Calculated properties

compound; symmetry; experiment; method; result
Se2Te6Ti3W; P3m1; -; rev-vdW-DF2; "volumetric mass density 6.846 g/cc; average distance from each atom to its closest neighbor 2.722 Å; a-axis lattice constant 3.609 Å; lattice parameter c 26.91 Å; mean bond length between the Ti site and its 6 nearest neighbours 2.714 Å"
CaFe4Sb12; Im-3; a = 9.156 Å (powder X-ray diffraction); DFT-PBEsol; "volumetric mass density 7.689 g/cc; average distance from each atom to its closest neighbor 2.569 Å; a-axis lattice constant 9.065 Å; mean bond length between the Ca site and its 12 nearest neighbours 3.368 Å"
Li4ZnGeO4; C2/m; -; DFT-PBEsol; "volumetric mass density 3.760 g/cc; average distance from each atom to its closest neighbor 1.865 Å; a-axis lattice constant 12.19 Å; lattice constant b 2.902 Å; lattice parameter c 5.910 Å; ∠(a, c) of the conventional cell 103.9 degrees"
hcp Au; P63/mmc; "a = 2.9, c = 4.88 Å (diffraction); Au (native gold, Fm-3m): density 19.3 g/cm³"; DFT-PBEsol; "volumetric mass density 18.89 g/cc; a-axis lattice constant 2.877 Å; lattice parameter c 4.829 Å"